Calculations on lead hafnium zirconium oxide (Pb2HfZrO6) in No. 160 (6 GPa) with PBE yield a unit cell dimension a of 5.836 Å, a c-axis length of 14.45 Å, a theoretical density of 9.122 g/cm³ and an avg. NN distance rNN of 2.114 Å. With PBEsol, we obtain for In2AlNSb2 in No. 8 a V/N of 25 Å^3/atom. Calculations on the Au-Ag-In compound AuAg2In3 in No. 38 (-1% uniaxial strain parallel to [100]) with PBE yield an electronic density of states near the Fermi level (within about 0.2 eV) of 0.285 states/eV per atom. With revPBE, we obtain for a nanosheet of tungsten rhenium oxide (WReO6) (remark: doubtful) a workfunction of 5.8 eV. With PET-OMat-S (machine-learned potential), we obtain for double hexagonal close-packed Mg (initialized in the P63/mmc phase) a bulk modulus K of 29 GPa. Experiment gives Mg (hexagonal, P63/mmc) a bulk modulus of 34.6 GPa (single crystal, from elastic constants). With PET-OMat-S (machine-learned potential), we obtain for the Pt-Au compound Pt4Au3 in No. 160 (+2% uniaxial strain parallel to [0001]) a V/N of 17 Å^3/atom. With PW91, we obtain for niobium arsenide (NbAs) in No. 225 (remark: doubtful: it includes the strain energy of another functional's geometry) a total-energy difference E − E_I41md of 434.3 meV/atom. With PET-OMat-S+D3(BJ) (machine-learned potential), we obtain for Hf3ZrS7Se in Cm a V/N of 22 Å^3/atom. Calculations on cubic SnTiO3 in No. 221 with r2SCAN+rVV10 yield a mh* (harmonic average over directions) of 0.362 m_e. Calculations on silver lithium copper sulfide (AgLiCuS2) in No. 119 (2 GPa) with PBEsol yield an electronic density of states near the Fermi level (within about 0.2 eV) of 0.542 states/eV per atom. With LDA, we obtain for chalcopyrite MgSiP2 (+3% biaxial (001) strain at constant perpendicular cell length) a mh* (harmonic average over directions) of 0.307 m_e. Calculations on Sn2S2SeTe in P3m1 (P3m1 order with 10% unlike pairs) with PBE+D3(BJ) yield an electronic density of states near the Fermi level (within about 0.4 eV) of 0.256 states/eV per atom and a configurational energy relative to the ordered P3m1 structure containing 40% unlike pairs of -0.202 meV/atom. With PET-OMAD-S (machine-learned potential), we obtain for BAl2PAs2 in No. 44 (remark: without LO-TO splitting) an ω_max(Γ) of 611 1/cm. With PBE, we obtain for SnPbGeSi3N8 in Pm (-1% biaxial strain in the (001) plane) (remark: doubtful) a mh* (harmonic average over directions) of 1.623 m_e. Calculations on Mg2GeSiO6 in No. 146 with PBE yield a bulk modulus K of 175 GPa. With LDA, we obtain for CsCl-type IrAl (remark: doubtful) an electronic density of states near the Fermi level (within about 0.2 eV) of 0.258 states/eV per atom. With revPBE, we obtain for rocksalt SnTe (biaxial ε∥ = +2%, (110) plane) a ΔE vs. the undeformed cell of 6.346 meV/atom and an average in-plane stress (tensile positive) of 1.459 GPa. Calculations on Co8GeSi7 in R3 (+1.8% shear strain between [0001] and [1-100]) with PBEsol yield an avg. NN distance rNN of 2.297 Å, a distance from germanium to the closest atom in its first coordination shell of 2.336 Å and a maximum distance from Ge to its first-shell neighbors of 2.757 Å. Calculations on PbSn in R-3m (+3% biaxial strain in the (10-10) plane) with PBE yield a unit cell dimension a of 3.402 Å, a c-axis length of 17.82 Å, a theoretical density of 8.823 g/cm³, an avg. NN distance rNN of 3.402 Å, a distance from tin to the closest atom in its first coordination shell of 3.402 Å and a maximum distance from Sn to its first-shell neighbors of 3.657 Å. Calculations on ordered Hf0.5Ti0.5O2 in No. 26 (biaxial ε∥ = +1.5%, (100) plane) with HSE06 yield a calculated band-gap energy of 4.3 eV. Measurements on Hf0.5Ti0.5O2 (orthorhombic, Pbcn) find an optical gap of 3.42 eV (film, as deposited, indirect allowed transition, XPS Hf:Ti 0.48:0.52, optical absorption). Calculations on the Y-Ni compound YNi5 in No. 191 (biaxial ε∥ = +2%, (0001) plane) with MACE-MPA-0 (machine-learned potential) yield a ΔE vs. the undeformed cell of 9.154 meV/atom and an average in-plane stress (tensile positive) of 5.125 GPa. With PBEsol, we obtain for Sn5SSe4 in R-3m (-0.5% biaxial strain in the (0001) plane) a ΔE vs. the undeformed cell of 0.349 meV/atom and an average in-plane stress (tensile positive) of -0.403 GPa. Calculations on sodium cesium telluride (NaCsTe) in No. 129 with PBE+SOC (remark: without LO-TO splitting) yield an ω_max(Γ) of 177 1/cm. With PBE, we obtain for titanium manganese oxide (TiMnO4) in No. 65 a magnetic moment per atom of 0.5 Bohr magnetons per atom. With PBEsol, we obtain for the Mn-Pt-Pd compound Mn2PtPd in No. 47 (+1.2% uniaxial strain parallel to [100]) a maximum distance from Pt to its first-shell neighbors of 2.788 Å and a mean lateral strain ε_lat of -0.288 %. With MACE-MPA-0 (machine-learned potential), we obtain for Ti6CN5 in No. 10 (+1.5% uniaxial strain parallel to [010]) a ΔE vs. the undeformed cell of 2.853 meV/atom and an applied uniaxial stress (σ > 0 for tension) of 6.305 GPa. With PBEsol, we obtain for magnesium hafnium titanium oxide (Mg4HfTiO8) in No. 17 (biaxial ε∥ = +0.8%, (001) plane) a ΔE vs. the undeformed cell of 0.772 meV/atom and an average in-plane stress (tensile positive) of 1.559 GPa. With PBEsol, we obtain for ordered W0.5Mo0.5N in No. 156 (P3m1-ordered, unlike-pair fraction 6%) a V/N of 10 Å^3/atom. Calculations on Cr2Sb3Nb3O14 in No. 166 with PBE+U yield a largest atomic spin magnetic moment of 2.970 μ_B. With r²SCAN, we obtain for nickel oxide (NiO) in No. 225 (remark: doubtful; without LO-TO splitting) an ω_max(Γ) of 404 1/cm. Measurements on NiO (Fm-3m) find a highest zone-centre phonon of 399 cm⁻¹ (at room temperature, by infrared reflectivity, on a single crystal). With r²SCAN, we obtain for the Hf-Zr-Pd-Al compound HfZrPdAl in No. 216 an electronic density of states near the Fermi level (within about 0.2 eV) of 1.517 states/eV per atom and an average band velocity magnitude at EF of 2.350 10⁵ m/s. Calculations on zinc-blende ZnS in F-43m with PBE+D3(BJ) (remark: doubtful: it includes the strain energy of another functional's geometry) yield a ΔE relative to P63mc (form 1) of -1.15 meV/atom.